With PET-OMat-S (machine-learned potential), we obtain for NbTaS₂ [P-31m, No. 162] a Voigt–Reuss–Hill shear modulus of 103.3 GPa, an E_Hill of 260.8 GPa, a highest Gamma-point phonon wavenumber of the calculated cell of 383.6 1/cm, an energy of mixing ΔE_mix (reference states: NbS and TaS, both in space group P63/mmc) of -0.731 meV per atom, a Poisson's ratio (Voigt–Reuss–Hill average) of 0.262 and an isotropic aggregate VP of 5.953 km/s.
With MACE-MPA-0 (machine-learned potential), we obtain for MnZnSe2 [R-3m] (remark: not the ground state) a Voigt–Reuss–Hill shear modulus of 28.03 GPa, an E_Hill of 74.33 GPa, an elastic stiffness constant C11 of 109.8 GPa, an elastic stiffness constant C12 of 50.33 GPa, an elastic stiffness constant C13 of 50.49 GPa and an elastic stiffness constant C33 of 118.4 GPa.
Calculations on AlIn2AuO6 [P-1] with GGA-PBEsol yield a Voigt–Reuss–Hill shear modulus of 72.83 GPa, an E_Hill of 191.6 GPa, a Poisson's ratio (Voigt–Reuss–Hill average) of 0.315, an isotropic aggregate VP of 5.771 km/s and a transverse wave speed cT in a polycrystalline solid of 2.998 km/s.
With Hartree-Fock, we obtain for AgSrPO₄ [Cmcm, No. 63] a Voigt–Reuss–Hill shear modulus of 32.92 GPa, an E_Hill of 86.07 GPa, a highest Gamma-point phonon wavenumber of the calculated cell of 1183 1/cm, a Poisson's ratio (Voigt–Reuss–Hill average) of 0.307, an isotropic aggregate VP of 5.062 km/s and a transverse wave speed cT in a polycrystalline solid of 2.670 km/s.
With SevenNet-0 (machine-learned potential), we obtain for Sr8CoIrAu2 [I4/mmm] a Voigt–Reuss–Hill shear modulus of 9.63 GPa, an E_Hill of 25.61 GPa, a highest Gamma-point phonon wavenumber of the calculated cell of 131.3 1/cm, an energy of mixing ΔE_mix (reference states: Sr₄IrAu and Sr₄CoAu, both in space group P4/mmm) of -3.424 meV per atom, a Poisson's ratio (Voigt–Reuss–Hill average) of 0.329 and an isotropic aggregate VP of 2.702 km/s.
Calculations on Mo₂WSi₆ [C222, No. 21] with r²SCAN yield a Voigt–Reuss–Hill shear modulus of 165.0 GPa, an E_Hill of 398.5 GPa, a Poisson's ratio (Voigt–Reuss–Hill average) of 0.207, an isotropic aggregate VP of 7.704 km/s, a transverse wave speed cT in a polycrystalline solid of 4.681 km/s and a Debye temperature from elastic wave velocities of 649.3 K.
With SevenNet-0 (machine-learned potential), we obtain for RbCsI2O6 [Pm] a Voigt–Reuss–Hill shear modulus of 10.09 GPa, an E_Hill of 25.47 GPa, a Poisson's ratio (Voigt–Reuss–Hill average) of 0.262, an isotropic aggregate VP of 2.631 km/s, a transverse wave speed cT in a polycrystalline solid of 1.493 km/s and a Debye temperature from elastic wave velocities of 179.6 K.
Calculations on Ni2Ag3 [R-3m] with EAM (force field) yield a Voigt–Reuss–Hill shear modulus of 38.28 GPa, an E_Hill of 103.8 GPa, an elastic stiffness constant C11 of 184.4 GPa, an elastic stiffness constant C12 of 93.00 GPa, an elastic stiffness constant C13 of 82.88 GPa and an elastic stiffness constant C33 of 195.5 GPa.
With PET-OMAD-S (machine-learned potential), we obtain for Al₃Ga₂N₅ [R3m, No. 160] a Voigt–Reuss–Hill shear modulus of 108.1 GPa, an E_Hill of 272.5 GPa, an elastic stiffness constant C11 of 365.8 GPa, an elastic stiffness constant C12 of 118.0 GPa, an elastic stiffness constant C13 of 85.87 GPa and an elastic stiffness constant C33 of 393.9 GPa.
Calculations on MgMn5SSe5 [Cm] with SevenNet-0 (machine-learned potential) (remark: not the ground state) yield a Voigt–Reuss–Hill shear modulus of 31.26 GPa, an E_Hill of 80.60 GPa, a Poisson's ratio (Voigt–Reuss–Hill average) of 0.289, an isotropic aggregate VP of 4.572 km/s, a transverse wave speed cT in a polycrystalline solid of 2.490 km/s and a Debye temperature from elastic wave velocities of 305.1 K.
Calculations on LuHAt₂ [P6₃/mmc, No. 194] with rVV10 yield a Voigt–Reuss–Hill shear modulus of 14.44 GPa, an E_Hill of 37.25 GPa, an elastic stiffness constant C11 of 76.12 GPa, an elastic stiffness constant C12 of 27.06 GPa and an elastic stiffness constant C13 of 9.97 GPa.
Calculations on PoAlGaS₄ [I-4, No. 82] with rVV10+SOC yield a Voigt–Reuss–Hill shear modulus of 18.61 GPa, an E_Hill of 44.29 GPa, a highest Gamma-point phonon wavenumber of the calculated cell of 444.2 1/cm, an energy of mixing ΔE_mix (reference states: PoAl₂S₄ and PoGa₂S₄, both in space group I4/m) of 2.276 meV per atom, a Poisson's ratio (Voigt–Reuss–Hill average) of 0.190 and an isotropic aggregate VP of 3.429 km/s.
Calculations on Tl₂CuAgS₄ [I-42m, No. 121] with SevenNet-l3i5 (machine-learned potential) yield a Voigt–Reuss–Hill shear modulus of 13.22 GPa, an E_Hill of 36.48 GPa, an elastic stiffness constant C11 of 64.06 GPa, an elastic stiffness constant C12 of 46.25 GPa, an elastic stiffness constant C13 of 44.14 GPa and an elastic stiffness constant C33 of 57.95 GPa.
With MACE-MPA-0 (machine-learned potential), we obtain for Nb₂PbO₆ [C2/m, No. 12] a Voigt–Reuss–Hill shear modulus of 37.50 GPa, an E_Hill of 98.92 GPa, a Poisson's ratio (Voigt–Reuss–Hill average) of 0.319, an isotropic aggregate VP of 4.932 km/s, a transverse wave speed cT in a polycrystalline solid of 2.543 km/s and a Debye temperature from elastic wave velocities of 339.6 K. As measured, Nb2PbO6 (Amm2) has a Young's modulus of 45 GPa (ceramic, 298 K, longitudinal direction, ultrasonic frequency, approximate) and a longitudinal speed of sound of 3300 m/s (poled piezoelectric ceramic).
With PET-OMat-S (machine-learned potential), we obtain for HfZrCr3Mo [R3m] a Voigt–Reuss–Hill shear modulus of 62.35 GPa, an E_Hill of 167.2 GPa, a highest Gamma-point phonon wavenumber of the calculated cell of 344.1 1/cm, an energy of mixing ΔE_mix (reference states: HfZrCr₄ and HfZrMo₄, both in space group F-43m) of 13.88 meV per atom, a Poisson's ratio (Voigt–Reuss–Hill average) of 0.341 and an isotropic aggregate VP of 5.313 km/s.
Calculations on SrIrAl4Si2 [P4/mmm] with PET-OMAD-S (machine-learned potential) yield a Voigt–Reuss–Hill shear modulus of 52.69 GPa, an E_Hill of 131.8 GPa, an elastic stiffness constant C11 of 148.7 GPa, an elastic stiffness constant C12 of 51.81 GPa, an elastic stiffness constant C13 of 60.13 GPa and an elastic stiffness constant C33 of 150.3 GPa.
Calculations on half-Heusler TiNiGe [F-43m] with PET-OMAD-S (machine-learned potential) yield a Voigt–Reuss–Hill shear modulus of 82.63 GPa, an E_Hill of 209.2 GPa, an elastic stiffness constant C11 of 249.9 GPa, an elastic stiffness constant C12 of 98.47 GPa, an elastic stiffness constant C44 of 87.61 GPa and a Poisson's ratio (Voigt–Reuss–Hill average) of 0.266.
With MACE-MPA-0 (machine-learned potential), we obtain for Pb₃Y₆O₂ [I4/mmm, No. 139] a Voigt–Reuss–Hill shear modulus of 26.93 GPa, an E_Hill of 69.38 GPa, an elastic stiffness constant C11 of 89.05 GPa, an elastic stiffness constant C12 of 48.26 GPa, an elastic stiffness constant C13 of 26.76 GPa and an elastic stiffness constant C33 of 109.4 GPa.
Calculations on Ni₈YLaGe₂ [Immm, No. 71] with MACE-MPA-0 (machine-learned potential) yield a Voigt–Reuss–Hill shear modulus of 61.42 GPa, an E_Hill of 161.0 GPa, a highest Gamma-point phonon wavenumber of the calculated cell of 284.6 1/cm, an energy of mixing ΔE_mix (reference states: LaNi₄Ge and YNi₄Ge, both in space group Cmmm) of -2.139 meV per atom, a Poisson's ratio (Voigt–Reuss–Hill average) of 0.311 and an isotropic aggregate VP of 5.271 km/s.
With GGA-PBEsol, we obtain for Ga₂Mg₂O₅ [R3m, No. 160] a Voigt–Reuss–Hill shear modulus of 45.51 GPa, an E_Hill of 124.6 GPa, an elastic stiffness constant C11 of 226.8 GPa, an elastic stiffness constant C12 of 161.6 GPa and an elastic stiffness constant C13 of 99.54 GPa.
Calculations on Ru₂BaBGe₂ [P4/mmm, No. 123] with PET-OMAD-S (machine-learned potential) yield a Voigt–Reuss–Hill shear modulus of 65.18 GPa, an E_Hill of 154.0 GPa, an elastic stiffness constant C11 of 296.7 GPa, an elastic stiffness constant C12 of 65.53 GPa, an elastic stiffness constant C13 of 41.04 GPa and an elastic stiffness constant C33 of 57.52 GPa.
Calculations on Hg2Zn4SeTe5 [P3m1] with Stillinger-Weber (force field) yield a Voigt–Reuss–Hill shear modulus of 18.93 GPa, an E_Hill of 50.44 GPa, an elastic stiffness constant C11 of 76.76 GPa, an elastic stiffness constant C12 of 38.18 GPa, an elastic stiffness constant C13 of 35.45 GPa and an elastic stiffness constant C33 of 79.97 GPa.
Calculations on Al₂LaScSi₂ [P-3m1, No. 164] with PET-OMAD-S (machine-learned potential) yield a Voigt–Reuss–Hill shear modulus of 42.28 GPa, an E_Hill of 107.9 GPa, an elastic stiffness constant C11 of 152.8 GPa, an elastic stiffness constant C12 of 72.18 GPa, an elastic stiffness constant C13 of 57.47 GPa and an elastic stiffness constant C33 of 84.84 GPa.
With LDA, we obtain for PbHgO₃ [R3c, No. 161] a Voigt–Reuss–Hill shear modulus of 42.65 GPa, an E_Hill of 115.7 GPa, an elastic stiffness constant C11 of 239.7 GPa, an elastic stiffness constant C12 of 144.8 GPa, an elastic stiffness constant C13 of 99.19 GPa and an elastic stiffness constant C33 of 134.6 GPa.
With PET-OMAD-S (machine-learned potential), we obtain for CuRu₂W [Fm-3m, No. 225] a Voigt–Reuss–Hill shear modulus of 90.30 GPa, an E_Hill of 244.3 GPa, an elastic stiffness constant C11 of 333.4 GPa, an elastic stiffness constant C12 of 247.7 GPa, an elastic stiffness constant C44 of 148.0 GPa and a Poisson's ratio (Voigt–Reuss–Hill average) of 0.353.
With PET-OMat-S (machine-learned potential), we obtain for Ta₃Si₄ [I4/mmm, No. 139] a Voigt–Reuss–Hill shear modulus of 98.59 GPa, an E_Hill of 248.8 GPa, an elastic stiffness constant C11 of 238.4 GPa, an elastic stiffness constant C12 of 147.0 GPa, an elastic stiffness constant C13 of 117.4 GPa and an elastic stiffness constant C33 of 332.4 GPa.
Calculations on InAlCl6 [C2] with BEEF-vdW yield a Voigt–Reuss–Hill shear modulus of 7.98 GPa, an E_Hill of 20.83 GPa and a Poisson's ratio (Voigt–Reuss–Hill average) of 0.304.
With SevenNet-0 (machine-learned potential), we obtain for Ca₃AsFBr₂ [P4/mmm, No. 123] a Voigt–Reuss–Hill shear modulus of 21.10 GPa, an E_Hill of 53.50 GPa, an elastic stiffness constant C11 of 86.97 GPa, an elastic stiffness constant C12 of 16.57 GPa, an elastic stiffness constant C13 of 13.76 GPa and an elastic stiffness constant C33 of 83.83 GPa.
With GGA-PBEsol, we obtain for TaKO₃ [Pm-3m, No. 221] (started as P4mm) a Voigt–Reuss–Hill shear modulus of 128.9 GPa, an E_Hill of 319.5 GPa, an elastic stiffness constant C11 of 456.0 GPa, an elastic stiffness constant C12 of 78.13 GPa and an elastic stiffness constant C44 of 99.41 GPa. In experiments on it, the shear modulus is 124 GPa, the Young's modulus is 316 GPa, the C11 is 431 GPa (cubic, single crystal, 298 K), the C12 is 102.7 GPa (cubic perovskite, single crystal, Brillouin scattering) and the C44 is 107.1 GPa.
With HSE, we obtain for Gd₂Cu₂GeSn [P-6m2, No. 187] a Voigt–Reuss–Hill shear modulus of 53.95 GPa, an E_Hill of 132.5 GPa, an elastic stiffness constant C11 of 177.1 GPa, an elastic stiffness constant C12 of 55.13 GPa, an elastic stiffness constant C13 of 49.81 GPa and an elastic stiffness constant C33 of 97.46 GPa.
With MACE-MPA-0 (machine-learned potential), we obtain for NbMo₂TiC₂ [Pm, No. 6] a Voigt–Reuss–Hill shear modulus of 81.60 GPa, an E_Hill of 220.1 GPa, a Poisson's ratio (Voigt–Reuss–Hill average) of 0.349, an isotropic aggregate VP of 6.763 km/s, a transverse wave speed cT in a polycrystalline solid of 3.260 km/s and a Debye temperature from elastic wave velocities of 465.7 K.
Calculations on YTeI [Pmmn, No. 59] with rVV10 yield a Voigt–Reuss–Hill shear modulus of 13.67 GPa, an E_Hill of 34.32 GPa and a Poisson's ratio (Voigt–Reuss–Hill average) of 0.256.